Relaxed structures from a DFT study of interstitial Cr in MoSe2 (P63/mmc)

They can include metastable forms and reference structures, such as a clean host or a free molecule. Learned potentials proposed many of the starting structures, and made any amorphous part.

A periodic cell (CrMo18Se36, charge +4), relaxed in r2SCAN+rVV10 with forces of up to 0.10 eV/Å left:
55
Lattice="9.916 0 0 4.958 8.5875 0 0 0 13.0926" pbc="T T T"
Cr 14.865 8.585 0.005
Se 1.638 0.946 1.612
Se 8.28 0.946 1.612
Se 4.96 0.952 1.61
Se 3.304 3.82 1.608
Se 6.62 3.821 1.592
Se 9.921 3.832 1.624
Se 4.957 6.699 1.61
Se 8.274 6.679 1.626
Se 11.565 6.68 1.632
Mo 3.309 1.912 3.255
Mo 6.608 1.913 3.252
Mo 9.913 1.934 3.287
Mo 4.96 4.764 3.25
Mo 8.248 4.764 3.274
Mo 11.572 4.769 3.281
Mo 6.623 7.622 3.285
Mo 9.912 7.642 3.283
Mo 13.202 7.625 3.295
Se 1.663 0.968 4.918
Se 4.963 0.983 4.919
Se 8.257 0.97 4.923
Se 3.325 3.819 4.914
Se 6.598 3.813 4.914
Se 9.916 3.832 4.935
Se 4.961 6.675 4.923
Se 8.265 6.683 4.935
Se 11.567 6.686 4.94
Se 3.308 1.902 8.147
Se 4.958 4.753 8.15
Se 6.608 1.904 8.15
Se 9.913 1.915 8.162
Se 8.277 4.775 8.173
Se 11.547 4.769 8.173
Se 6.618 7.618 8.163
Se 9.91 7.604 8.168
Se 13.21 7.619 8.168
Mo 4.962 0.945 9.803
Mo 1.67 0.962 9.791
Mo 8.252 0.967 9.799
Mo 3.302 3.819 9.805
Mo 6.626 3.823 9.811
Mo 9.914 3.822 9.837
Mo 4.962 6.653 9.797
Mo 8.266 6.675 9.834
Mo 11.564 6.676 9.832
Se 3.308 1.907 11.453
Se 6.601 1.908 11.459
Se 9.918 1.884 11.475
Se 4.953 4.756 11.461
Se 8.253 4.766 11.494
Se 11.57 4.769 11.478
Se 6.59 7.644 11.473
Se 9.914 7.636 11.477
Se 13.242 7.643 11.472

A periodic cell (CrMo18Se36, charge +4, atomic moments summing to 3.5 μB), relaxed in r2SCAN+rVV10:
55
Lattice="9.916 0 0 4.958 8.5875 0 0 0 13.0926" pbc="T T T"
Se 1.682 0.939 1.738
Se 4.952 0.918 1.703
Se 8.272 0.928 1.715
Se 3.3 3.778 1.7
Se 6.611 3.783 1.687
Se 9.916 3.787 1.708
Se 8.268 6.644 1.71
Se 11.559 6.64 1.709
Se 4.968 6.658 1.711
Mo 3.322 1.883 3.377
Mo 6.592 1.877 3.354
Mo 9.917 1.885 3.386
Mo 4.952 4.721 3.35
Mo 8.251 4.729 3.367
Mo 11.566 4.732 3.372
Mo 6.619 7.595 3.385
Mo 9.911 7.599 3.375
Mo 13.206 7.59 3.374
Se 1.665 0.93 5.017
Se 4.969 0.93 5.016
Se 8.254 0.927 5.002
Se 3.317 3.792 5.011
Se 6.598 3.78 5.001
Se 9.914 3.792 5.016
Se 4.957 6.638 5.001
Se 8.268 6.642 5.016
Se 11.569 6.647 5.016
Se 3.305 1.904 8.063
Se 6.606 1.91 8.063
Se 9.916 1.913 8.078
Se 4.959 4.759 8.062
Se 8.276 4.772 8.078
Se 11.556 4.759 8.068
Se 6.62 7.625 8.077
Se 9.905 7.622 8.063
Se 13.208 7.622 8.061
Mo 1.667 0.962 9.704
Mo 4.962 0.952 9.704
Mo 8.255 0.956 9.694
Mo 3.307 3.82 9.707
Mo 6.622 3.823 9.711
Mo 9.921 3.83 9.729
Mo 4.956 6.667 9.692
Mo 8.282 6.674 9.724
Mo 11.551 6.669 9.702
Se 13.191 7.613 11.34
Se 3.314 1.912 11.37
Se 6.605 1.908 11.369
Se 9.906 1.891 11.37
Se 4.957 4.765 11.371
Se 8.262 4.769 11.392
Se 11.573 4.773 11.379
Se 6.602 7.623 11.363
Se 9.922 7.634 11.376
Cr 4.959 8.564 13.087

A periodic cell (CrMo18Se36, charge +2, atomic moments summing to 3.5 μB), relaxed in r2SCAN+rVV10:
55
Lattice="9.916 0 0 4.958 8.5875 0 0 0 13.0926" pbc="T T T"
Se 4.952 0.958 1.643
Se 3.301 3.815 1.64
Se 6.612 3.82 1.626
Se 9.918 3.825 1.641
Se 8.269 6.684 1.642
Se 11.56 6.679 1.643
Se 1.685 0.982 1.669
Se 8.267 0.97 1.654
Se 4.966 6.689 1.654
Mo 3.32 1.918 3.311
Mo 6.594 1.915 3.286
Mo 9.917 1.92 3.311
Mo 4.954 4.755 3.282
Mo 8.254 4.767 3.293
Mo 11.566 4.769 3.301
Mo 6.62 7.633 3.309
Mo 9.912 7.634 3.302
Mo 13.205 7.628 3.304
Se 4.957 6.673 4.949
Se 1.662 0.963 4.965
Se 4.97 0.96 4.965
Se 8.255 0.962 4.952
Se 3.315 3.829 4.962
Se 6.601 3.816 4.951
Se 9.912 3.826 4.96
Se 8.266 6.676 4.961
Se 11.567 6.681 4.963
Se 3.306 1.907 8.123
Se 6.608 1.911 8.125
Se 9.916 1.914 8.137
Se 4.961 4.761 8.126
Se 8.273 4.772 8.135
Se 11.558 4.759 8.124
Se 6.619 7.626 8.133
Se 9.904 7.627 8.121
Se 13.212 7.624 8.121
Mo 1.669 0.959 9.783
Mo 4.962 0.953 9.784
Mo 8.254 0.954 9.777
Mo 3.308 3.818 9.785
Mo 6.62 3.82 9.793
Mo 9.92 3.832 9.804
Mo 4.957 6.668 9.775
Mo 8.28 6.672 9.8
Mo 11.553 6.67 9.775
Se 3.313 1.908 11.443
Se 6.605 1.903 11.444
Se 9.907 1.898 11.432
Se 4.955 4.762 11.444
Se 11.572 4.773 11.446
Se 6.606 7.618 11.432
Se 9.921 7.63 11.444
Se 13.188 7.606 11.417
Se 8.261 4.767 11.46
Cr -0.001 -0.001 13.091

A periodic cell (CrMo18Se36, charge -2), relaxed in r2SCAN+rVV10 with forces of up to 0.23 eV/Å left:
55
Lattice="9.916 0 0 4.958 8.5875 0 0 0 13.0926" pbc="T T T"
Cr 3.291 1.906 0.517
Se 1.601 0.937 1.618
Se 4.995 0.967 1.635
Se 3.329 3.843 1.629
Se 8.27 0.974 1.695
Se 6.599 3.811 1.663
Se 9.938 3.817 1.67
Se 4.971 6.675 1.682
Se 8.274 6.697 1.676
Se 11.567 6.674 1.671
Mo 6.613 1.926 3.345
Mo 4.967 4.768 3.34
Mo 8.26 4.763 3.312
Mo 6.605 7.619 3.345
Mo 9.922 7.615 3.346
Mo 13.211 7.619 3.322
Mo 3.291 1.883 3.385
Mo 9.901 1.927 3.357
Mo 11.554 4.779 3.351
Se 1.634 0.947 5.001
Se 4.968 0.948 4.989
Se 8.258 0.943 4.994
Se 3.305 3.816 4.986
Se 6.628 3.83 5
Se 9.903 3.833 4.998
Se 4.949 6.681 4.993
Se 8.267 6.668 4.984
Se 11.581 6.686 5.004
Se 3.306 1.907 8.101
Se 6.63 1.923 8.091
Se 9.895 1.919 8.092
Se 4.982 4.774 8.097
Se 8.268 4.771 8.134
Se 11.542 4.778 8.097
Se 6.607 7.609 8.09
Se 9.915 7.605 8.09
Se 13.221 7.635 8.123
Mo 1.62 0.935 9.722
Mo 4.999 0.93 9.723
Mo 3.306 3.86 9.729
Mo 8.265 0.975 9.771
Mo 6.612 3.812 9.778
Mo 9.931 3.805 9.78
Mo 4.974 6.673 9.769
Mo 8.262 6.702 9.778
Mo 11.558 6.675 9.764
Se 3.306 1.9 11.368
Se 6.586 1.896 11.433
Se 9.936 1.888 11.435
Se 4.94 4.757 11.43
Se 8.265 4.774 11.436
Se 11.587 4.765 11.431
Se 13.219 7.632 11.423
Se 6.601 7.659 11.432
Se 9.921 7.651 11.429

A periodic cell (CrMo18Se36, charge -2, atomic moments summing to 3.5 μB), relaxed in r2SCAN+rVV10 with forces of up to 0.13 eV/Å left:
55
Lattice="9.916 0 0 4.958 8.5875 0 0 0 13.0926" pbc="T T T"
Cr 9.91 0.001 0
Se 9.915 3.833 1.641
Se 8.277 6.675 1.649
Se 1.663 0.962 1.665
Se 4.957 0.976 1.659
Se 8.246 0.978 1.665
Se 3.32 3.815 1.655
Se 6.601 3.82 1.664
Se 4.964 6.666 1.663
Se 11.557 6.677 1.657
Mo 3.322 1.927 3.345
Mo 6.596 1.917 3.343
Mo 9.903 1.943 3.325
Mo 4.948 4.756 3.349
Mo 8.265 4.769 3.321
Mo 11.577 4.751 3.319
Mo 6.636 7.612 3.328
Mo 13.201 7.631 3.323
Mo 9.905 7.651 3.321
Se 1.646 0.955 4.979
Se 4.962 0.965 5.001
Se 8.271 0.96 4.987
Se 3.312 3.818 5.011
Se 6.616 3.821 5.003
Se 9.918 3.832 4.987
Se 4.963 6.692 4.982
Se 8.277 6.673 4.994
Se 11.561 6.676 4.978
Se 3.312 1.911 8.109
Se 6.596 1.915 8.091
Se 9.911 1.896 8.103
Se 4.956 4.755 8.098
Se 8.258 4.767 8.085
Se 11.561 4.77 8.075
Se 6.603 7.628 8.098
Se 9.911 7.622 8.085
Se 13.227 7.632 8.107
Mo 9.927 3.831 9.738
Mo 8.277 6.673 9.744
Mo 11.552 6.661 9.742
Mo 4.97 0.936 9.765
Mo 1.672 0.955 9.762
Mo 8.237 0.977 9.758
Mo 3.297 3.837 9.767
Mo 6.608 3.817 9.766
Mo 4.972 6.644 9.76
Se 3.316 1.911 11.428
Se 6.597 1.913 11.438
Se 9.911 1.92 11.423
Se 4.959 4.754 11.446
Se 8.273 4.768 11.421
Se 11.555 4.773 11.431
Se 6.625 7.612 11.422
Se 9.917 7.612 11.428
Se 13.211 7.625 11.42

A periodic cell (CrMo18Se36, charge -4), relaxed in r2SCAN+rVV10:
55
Lattice="9.916 0 0 4.958 8.5875 0 0 0 13.0926" pbc="T T T"
Cr 3.287 1.903 0.553
Se 1.552 0.905 1.54
Se 5.038 0.931 1.567
Se 6.618 3.823 1.647
Se 3.323 3.894 1.571
Se 8.261 0.986 1.7
Se 9.926 3.816 1.655
Se 4.979 6.669 1.694
Se 8.269 6.687 1.658
Se 11.56 6.672 1.695
Mo 3.299 1.901 3.307
Mo 8.265 4.77 3.325
Mo 13.216 7.627 3.32
Mo 9.904 1.95 3.364
Mo 6.603 1.96 3.356
Mo 4.995 4.746 3.352
Mo 11.537 4.755 3.358
Mo 6.638 7.602 3.363
Mo 9.888 7.605 3.361
Se 8.252 0.945 4.992
Se 1.671 0.966 4.971
Se 4.935 0.962 4.97
Se 3.305 3.792 4.969
Se 6.632 3.832 5.017
Se 9.901 3.827 5.011
Se 4.948 6.679 4.993
Se 8.264 6.663 5.008
Se 11.583 6.685 4.994
Se 3.306 1.907 8.111
Se 6.628 1.924 8.097
Se 9.894 1.915 8.094
Se 4.984 4.774 8.104
Se 8.271 4.773 8.139
Se 11.547 4.777 8.101
Se 6.603 7.614 8.089
Se 9.918 7.607 8.095
Se 13.219 7.633 8.124
Mo 1.614 0.932 9.727
Mo 4.996 0.923 9.727
Mo 3.303 3.86 9.732
Mo 8.261 0.968 9.775
Mo 6.62 3.815 9.783
Mo 9.933 3.8 9.784
Mo 4.972 6.679 9.774
Mo 8.26 6.705 9.779
Mo 11.558 6.674 9.768
Se 3.301 1.901 11.426
Se 6.585 1.9 11.437
Se 9.936 1.888 11.445
Se 4.944 4.76 11.432
Se 8.273 4.778 11.443
Se 11.587 4.761 11.44
Se 9.918 7.649 11.437
Se 13.218 7.633 11.437
Se 6.606 7.661 11.442

A periodic cell (CrMo18Se36, charge -4, atomic moments summing to 3.5 μB), relaxed in r2SCAN+rVV10 with forces of up to 0.12 eV/Å left:
55
Lattice="9.916 0 0 4.958 8.5875 0 0 0 13.0926" pbc="T T T"
Cr 9.899 0.014 0.02
Se 1.688 0.956 1.64
Se 4.958 0.975 1.641
Se 8.235 0.986 1.634
Se 3.318 3.811 1.648
Se 8.279 6.684 1.629
Se 6.599 3.805 1.662
Se 9.913 3.828 1.65
Se 4.963 6.658 1.653
Se 11.562 6.677 1.651
Mo 3.324 1.931 3.343
Mo 6.6 1.905 3.349
Mo 9.906 1.91 3.322
Mo 4.946 4.736 3.347
Mo 11.585 4.745 3.317
Mo 8.247 4.791 3.319
Mo 6.653 7.617 3.325
Mo 9.896 7.66 3.319
Mo 13.202 7.673 3.317
Se 1.656 0.95 4.985
Se 4.956 0.966 5.017
Se 8.267 0.965 5.007
Se 3.306 3.817 5.018
Se 6.614 3.815 5.006
Se 9.912 3.826 4.973
Se 4.954 6.693 4.972
Se 8.278 6.683 5.005
Se 11.566 6.682 4.97
Se 3.313 1.903 8.114
Se 6.596 1.905 8.083
Se 9.92 1.893 8.11
Se 4.96 4.758 8.109
Se 8.261 4.776 8.089
Se 11.567 4.776 8.073
Se 6.607 7.624 8.071
Se 9.914 7.619 8.069
Se 13.219 7.632 8.099
Mo 9.93 3.847 9.74
Mo 8.265 6.694 9.741
Mo 11.546 6.667 9.746
Mo 1.672 0.908 9.765
Mo 4.978 0.916 9.767
Mo 8.226 0.962 9.757
Mo 3.29 3.842 9.768
Mo 6.623 3.803 9.768
Mo 4.975 6.674 9.759
Se 3.314 1.907 11.434
Se 9.915 1.919 11.425
Se 4.959 4.758 11.435
Se 8.274 4.785 11.422
Se 11.557 4.78 11.435
Se 13.2 7.628 11.44
Se 6.6 1.902 11.452
Se 6.621 7.613 11.458
Se 9.912 7.614 11.454

A periodic cell (CrMo18Se36, charge -1, atomic moments summing to 2.5 μB), relaxed in r2SCAN+rVV10 with forces of up to 0.11 eV/Å left:
55
Lattice="9.916 0 0 4.958 8.5875 0 0 0 13.0926" pbc="T T T"
Cr 3.282 1.883 0.505
Se 1.495 0.869 1.642
Se 5.092 0.895 1.663
Se 8.261 0.959 1.7
Se 6.619 3.818 1.694
Se 9.913 3.82 1.683
Se 3.321 3.954 1.669
Se 4.959 6.682 1.698
Se 8.26 6.665 1.688
Se 11.569 6.682 1.694
Mo 3.317 1.94 3.314
Mo 6.63 1.922 3.371
Mo 9.889 1.929 3.366
Mo 4.98 4.782 3.366
Mo 8.265 4.762 3.35
Mo 11.547 4.777 3.362
Mo 6.613 7.596 3.368
Mo 9.903 7.601 3.362
Mo 13.216 7.632 3.352
Se 8.265 0.949 5.03
Se 1.685 0.971 4.975
Se 4.938 0.96 4.987
Se 3.305 3.815 4.994
Se 6.624 3.822 5.025
Se 9.914 3.822 5.023
Se 4.958 6.686 5.025
Se 8.263 6.666 5.02
Se 11.565 6.681 5.016
Se 3.306 1.911 8.085
Se 6.627 1.913 8.076
Se 9.895 1.909 8.076
Se 4.982 4.782 8.082
Se 8.268 4.771 8.121
Se 11.546 4.781 8.08
Se 6.603 7.616 8.08
Se 9.922 7.61 8.08
Se 13.218 7.632 8.111
Mo 1.609 0.933 9.714
Mo 5.005 0.926 9.715
Mo 3.307 3.875 9.717
Mo 8.261 0.964 9.76
Mo 6.611 3.805 9.759
Mo 9.934 3.8 9.762
Mo 4.968 6.681 9.759
Mo 8.265 6.702 9.759
Mo 11.563 6.674 9.758
Se 3.306 1.92 11.266
Se 6.596 1.899 11.423
Se 9.926 1.892 11.426
Se 4.954 4.768 11.413
Se 8.266 4.771 11.415
Se 11.577 4.769 11.419
Se 6.604 7.646 11.417
Se 9.922 7.639 11.418
Se 13.219 7.631 11.421

A periodic cell (CrMo18Se36, charge +1, atomic moments summing to 4.3 μB), relaxed in r2SCAN+rVV10:
55
Lattice="9.916 0 0 4.958 8.5875 0 0 0 13.0926" pbc="T T T"
Se 1.677 0.973 1.679
Se 4.961 0.966 1.671
Se 8.242 0.977 1.679
Se 3.312 3.822 1.67
Se 6.611 3.822 1.668
Se 9.918 3.828 1.663
Se 4.963 6.653 1.68
Se 8.269 6.684 1.663
Se 11.568 6.684 1.662
Mo 3.314 1.917 3.335
Mo 6.593 1.919 3.337
Mo 9.912 1.919 3.328
Mo 4.955 4.753 3.338
Mo 8.258 4.771 3.323
Mo 11.568 4.771 3.322
Mo 6.615 7.629 3.328
Mo 9.914 7.637 3.322
Mo 13.211 7.629 3.326
Se 1.656 0.96 4.98
Se 4.959 0.959 4.991
Se 8.264 0.96 4.98
Se 3.305 3.821 4.992
Se 6.617 3.824 4.994
Se 9.918 3.824 4.981
Se 4.959 6.682 4.981
Se 8.268 6.684 4.981
Se 11.569 6.684 4.98
Se 3.304 1.903 8.106
Se 6.605 1.904 8.105
Se 9.914 1.906 8.105
Se 4.955 4.763 8.105
Se 8.256 4.764 8.092
Se 11.568 4.767 8.094
Se 6.61 7.628 8.106
Se 9.914 7.628 8.095
Se 13.218 7.628 8.106
Mo 9.918 3.835 9.748
Mo 8.28 6.669 9.75
Mo 1.663 0.958 9.759
Mo 4.96 0.951 9.764
Mo 8.258 0.959 9.758
Mo 3.305 3.816 9.764
Mo 6.615 3.816 9.763
Mo 4.961 6.669 9.758
Mo 11.56 6.671 9.752
Se 3.306 1.904 11.424
Se 6.605 1.904 11.423
Se 9.911 1.934 11.406
Se 4.955 4.76 11.422
Se 8.262 4.765 11.418
Se 11.562 4.766 11.416
Se 6.631 7.611 11.407
Se 9.913 7.621 11.416
Se 13.198 7.615 11.407
Cr 0 0 13.091

A periodic cell (CrMo18Se36, charge +1, atomic moments summing to 4.2 μB), relaxed in r2SCAN+rVV10:
55
Lattice="9.916 0 0 4.958 8.5875 0 0 0 13.0926" pbc="T T T"
Se 1.635 0.957 1.476
Se 4.954 0.971 1.511
Se 8.233 0.969 1.511
Se 3.28 3.829 1.477
Se 6.592 3.811 1.511
Se 9.913 3.833 1.475
Se 4.942 6.687 1.476
Se 8.241 6.687 1.476
Se 11.552 6.679 1.477
Mo 3.263 1.93 3.132
Mo 9.918 1.932 3.13
Mo 4.913 4.786 3.135
Mo 8.27 4.784 3.131
Mo 6.588 7.636 3.146
Mo 9.898 7.611 3.132
Mo 13.199 7.61 3.135
Mo 6.59 1.912 3.183
Mo 11.551 4.779 3.151
Se 4.828 0.898 4.797
Se 8.364 0.901 4.792
Se 1.635 0.966 4.801
Se 3.283 3.829 4.81
Se 9.908 3.83 4.807
Se 6.598 3.955 4.793
Se 4.939 6.685 4.806
Se 8.25 6.684 4.801
Se 11.552 6.682 4.811
Cr 6.601 1.917 6.073
Se 3.293 1.883 8.22
Se 9.89 1.885 8.219
Se 4.947 4.753 8.217
Se 8.235 4.751 8.219
Se 11.551 4.755 8.213
Se 6.589 7.615 8.211
Se 9.892 7.627 8.219
Se 13.206 7.624 8.217
Se 6.589 1.889 8.418
Mo 1.636 0.948 9.869
Mo 4.898 0.915 9.925
Mo 8.292 0.915 9.924
Mo 3.299 3.798 9.871
Mo 9.895 3.8 9.87
Mo 6.594 3.855 9.924
Mo 4.935 6.661 9.87
Mo 8.253 6.661 9.869
Mo 11.553 6.677 9.87
Se 3.263 1.898 11.549
Se 9.92 1.901 11.549
Se 4.921 4.769 11.55
Se 8.265 4.769 11.549
Se 11.552 4.756 11.514
Se 6.591 7.616 11.517
Se 9.891 7.592 11.547
Se 13.207 7.593 11.548
Se 6.592 1.892 11.556

A periodic cell (CrMo18Se36, atomic moments summing to 3.3 μB), relaxed in r2SCAN+rVV10 with forces of up to 0.14 eV/Å left:
55
Lattice="9.916 0 0 4.958 8.5875 0 0 0 13.0926" pbc="T T T"
Se 1.643 0.943 1.68
Se 4.955 0.938 1.68
Se 8.259 0.95 1.675
Se 3.298 3.811 1.676
Se 6.611 3.813 1.681
Se 9.903 3.811 1.68
Se 4.961 6.68 1.679
Se 11.558 6.684 1.677
Se 8.248 6.667 1.841
Mo 3.297 1.889 3.334
Mo 6.595 1.901 3.333
Mo 9.912 1.903 3.335
Mo 4.953 4.767 3.334
Mo 11.55 4.769 3.334
Mo 13.215 7.619 3.333
Mo 8.254 4.715 3.378
Mo 6.561 7.646 3.379
Mo 9.943 7.644 3.377
Se 8.256 0.949 4.983
Se 1.644 0.969 5.01
Se 4.955 0.964 5.01
Se 3.296 3.81 4.978
Se 6.586 3.798 5.01
Se 9.927 3.798 5.011
Se 4.931 6.665 5.013
Se 8.256 6.672 5.011
Se 11.581 6.669 5.009
Se 13.236 7.623 8.048
Se 3.315 1.9 8.055
Se 6.628 1.891 8.053
Se 9.936 1.896 8.069
Se 4.958 4.746 8.054
Se 11.589 4.745 8.054
Se 8.279 4.772 8.096
Se 6.645 7.607 8.095
Se 9.901 7.601 8.109
Mo 8.281 0.939 9.725
Mo 1.683 0.963 9.717
Mo 4.968 0.985 9.711
Mo 3.316 3.799 9.726
Mo 6.601 3.793 9.713
Mo 9.957 3.804 9.72
Mo 4.95 6.647 9.71
Mo 11.623 6.638 9.709
Mo 8.261 6.65 9.782
Se 3.319 1.902 11.393
Se 6.624 1.891 11.378
Se 9.932 1.892 11.378
Se 8.259 4.622 11.401
Se 4.957 4.746 11.382
Se 11.593 4.748 11.394
Se 13.235 7.612 11.378
Se 6.496 7.665 11.399
Se 10.107 7.713 11.425
Cr 8.33 6.706 12.588

A periodic cell (CrMo18Se36, charge -1, atomic moments summing to 2.5 μB), relaxed in r2SCAN+rVV10 with forces of up to 0.18 eV/Å left:
55
Lattice="9.916 0 0 4.958 8.5875 0 0 0 13.0926" pbc="T T T"
Cr 6.521 1.946 0.58
Se 4.772 0.854 1.688
Se 8.346 0.917 1.718
Se 3.272 3.823 1.735
Se 9.902 3.829 1.742
Se 6.61 3.991 1.711
Se 11.546 6.678 1.737
Se 1.624 0.962 1.753
Se 4.929 6.688 1.753
Se 8.24 6.676 1.757
Mo 3.248 1.932 3.418
Mo 6.592 1.905 3.357
Mo 9.91 1.939 3.421
Mo 4.9 4.777 3.412
Mo 8.279 4.783 3.429
Mo 11.544 4.775 3.403
Mo 6.579 7.633 3.406
Mo 9.896 7.598 3.419
Mo 13.181 7.619 3.415
Se 4.955 0.972 5.031
Se 8.224 0.969 5.039
Se 6.585 3.798 5.034
Se 1.627 0.955 5.077
Se 3.273 3.825 5.07
Se 9.911 3.827 5.084
Se 4.926 6.682 5.064
Se 8.237 6.688 5.082
Se 11.55 6.678 5.074
Se 3.268 1.915 8.14
Se 6.593 1.907 8.146
Se 9.918 1.921 8.138
Se 4.927 4.783 8.144
Se 8.262 4.779 8.137
Se 9.893 7.616 8.135
Se 13.207 7.615 8.139
Se 11.558 4.775 8.177
Se 6.594 7.633 8.17
Mo 4.898 0.93 9.773
Mo 8.293 0.933 9.778
Mo 1.635 0.966 9.818
Mo 3.303 3.809 9.818
Mo 9.896 3.819 9.819
Mo 6.601 3.864 9.778
Mo 4.934 6.681 9.815
Mo 8.257 6.675 9.817
Mo 11.551 6.702 9.817
Se 6.602 1.895 11.341
Se 3.294 1.898 11.478
Se 9.888 1.906 11.476
Se 4.952 4.772 11.473
Se 8.237 4.765 11.477
Se 11.554 4.775 11.475
Se 6.591 7.631 11.477
Se 9.894 7.649 11.478
Se 13.208 7.639 11.476

A periodic cell (CrMo18Se36, atomic moments summing to 3.3 μB), relaxed in r2SCAN+rVV10 with forces of up to 0.11 eV/Å left:
55
Lattice="9.916 0 0 4.958 8.5875 0 0 0 13.0926" pbc="T T T"
Cr 3.25 1.885 0.495
Se 1.484 0.857 1.662
Se 5.081 0.907 1.688
Se 8.265 0.96 1.706
Se 6.627 3.825 1.702
Se 9.91 3.822 1.692
Se 3.326 3.956 1.687
Se 4.962 6.682 1.706
Se 8.266 6.668 1.692
Se 11.569 6.681 1.707
Mo 3.318 1.931 3.305
Mo 6.632 1.924 3.374
Mo 9.881 1.931 3.375
Mo 4.984 4.781 3.373
Mo 8.269 4.771 3.358
Mo 11.546 4.769 3.366
Mo 6.619 7.584 3.376
Mo 9.9 7.606 3.368
Mo 13.219 7.634 3.36
Se 1.684 0.969 4.977
Se 4.937 0.964 4.989
Se 8.264 0.95 5.035
Se 3.308 3.805 4.993
Se 6.628 3.824 5.029
Se 9.912 3.825 5.029
Se 4.957 6.683 5.032
Se 8.27 6.669 5.031
Se 11.565 6.678 5.017
Se 3.306 1.908 8.076
Se 6.632 1.916 8.074
Se 9.896 1.911 8.079
Se 4.978 4.783 8.077
Se 8.267 4.771 8.112
Se 11.55 4.783 8.077
Se 6.607 7.615 8.077
Se 9.918 7.61 8.078
Se 13.221 7.632 8.107
Mo 1.618 0.936 9.71
Mo 5.003 0.933 9.707
Mo 3.308 3.866 9.708
Mo 8.263 0.962 9.755
Mo 6.609 3.813 9.754
Mo 9.929 3.811 9.755
Mo 4.968 6.679 9.754
Mo 8.265 6.692 9.754
Mo 11.565 6.677 9.754
Se 3.314 1.913 11.242
Se 6.6 1.901 11.409
Se 9.921 1.896 11.412
Se 4.95 4.767 11.406
Se 8.264 4.769 11.412
Se 11.577 4.768 11.408
Se 6.607 7.642 11.408
Se 9.919 7.637 11.408
Se 13.22 7.63 11.414

A periodic cell (CrMo38Se76, atomic moments summing to 3.6 μB), relaxed in r2SCAN+rVV10:
115
Lattice="-11.5687 -8.5875 0 -13.2214 5.725 0 -6.6107 0 -13.0926" pbc="T T T"
Se -24.797 -4.762 -11.453
Se -18.179 -4.767 -11.452
Se -14.861 -4.76 -11.452
Se -26.432 -1.898 -11.45
Se -23.139 -1.904 -11.457
Se -19.833 -1.912 -11.453
Se -16.524 -1.913 -11.457
Se -13.217 -1.899 -11.458
Se -9.918 -1.904 -11.453
Se -21.487 0.944 -11.451
Se -18.179 0.943 -11.451
Se -24.784 0.962 -11.454
Se -14.882 0.96 -11.458
Se -11.582 0.965 -11.452
Se -16.528 3.82 -11.452
Se -16.494 -7.611 -11.422
Se -21.496 -4.76 -11.449
Se -8.294 0.978 -11.42
Se -19.833 3.779 -11.422
Mo -18.178 -6.66 -9.773
Mo -14.845 -6.655 -9.771
Mo -26.448 -3.807 -9.79
Mo -23.144 -3.805 -9.791
Mo -19.834 -3.816 -9.789
Mo -16.523 -3.817 -9.791
Mo -13.216 -3.804 -9.793
Mo -21.488 -0.957 -9.791
Mo -18.177 -0.959 -9.793
Mo -8.275 -0.957 -9.775
Mo -24.784 -0.946 -9.79
Mo -14.875 -0.948 -9.798
Mo -11.568 -0.942 -9.792
Mo -23.134 1.915 -9.79
Mo -19.833 1.879 -9.772
Mo -16.533 1.912 -9.792
Mo -13.232 1.915 -9.793
Mo -9.946 1.929 -9.773
Mo -18.171 4.769 -9.774
Se -16.516 -7.624 -8.123
Se -21.495 -4.757 -8.121
Se -18.178 -4.761 -8.123
Se -14.863 -4.754 -8.121
Se -11.566 -4.762 -8.131
Se -26.43 -1.902 -8.12
Se -23.139 -1.904 -8.127
Se -19.832 -1.909 -8.132
Se -16.522 -1.908 -8.135
Se -13.221 -1.897 -8.134
Se -9.923 -1.905 -8.124
Se -21.492 0.944 -8.122
Se -18.174 0.942 -8.123
Se -14.881 0.956 -8.134
Se -11.586 0.961 -8.124
Se -8.274 0.963 -8.124
Se -19.834 3.807 -8.123
Se -16.525 3.816 -8.124
Se -13.228 3.822 -8.132
Se -18.173 -6.684 -4.961
Se -14.876 -6.678 -4.969
Se -11.567 -6.669 -4.97
Se -23.127 -3.825 -4.969
Se -19.815 -3.824 -4.969
Se -16.52 -3.818 -4.959
Se -13.226 -3.804 -4.969
Se -9.909 -3.807 -4.97
Se -21.478 -0.957 -4.968
Se -18.18 -0.965 -4.958
Se -14.879 -0.954 -4.958
Se -11.569 -0.954 -4.96
Se -8.262 -0.958 -4.966
Se -4.971 -0.96 -4.973
Se -19.835 1.9 -4.962
Se -16.538 1.891 -4.971
Se -13.223 1.898 -4.97
Se -9.906 1.895 -4.971
Se -14.885 4.762 -4.97
Mo -13.229 -7.631 -3.319
Mo -21.455 -4.792 -3.32
Mo -18.169 -4.777 -3.299
Mo -14.868 -4.775 -3.301
Mo -8.267 -4.777 -3.303
Mo -11.568 -4.742 -3.32
Mo -23.126 -1.905 -3.318
Mo -19.833 -1.92 -3.3
Mo -16.526 -1.914 -3.295
Mo -13.224 -1.904 -3.299
Mo -9.912 -1.906 -3.301
Mo -6.617 -1.916 -3.302
Mo -18.185 0.942 -3.3
Mo -8.257 0.943 -3.302
Mo -4.953 0.945 -3.303
Mo -14.878 0.955 -3.302
Mo -11.567 0.954 -3.303
Mo -16.556 3.792 -3.322
Mo -13.222 3.798 -3.32
Se -11.568 -6.643 -1.671
Se -23.108 -3.839 -1.672
Se -14.907 4.748 -1.672
Se -14.873 -6.683 -1.641
Se -19.819 -3.828 -1.641
Se -16.519 -3.822 -1.634
Se -13.221 -3.806 -1.641
Se -9.914 -3.807 -1.642
Se -6.617 -3.824 -1.639
Se -21.483 -0.958 -1.64
Se -18.184 -0.963 -1.635
Se -11.568 -0.95 -1.639
Se -8.262 -0.958 -1.636
Se -4.968 -0.964 -1.643
Se -14.877 -0.95 -1.636
Se -16.54 1.897 -1.641
Se -13.222 1.905 -1.641
Se -9.905 1.898 -1.644
Se -6.604 1.9 -1.64
Cr -0.002 -0.001 0.001
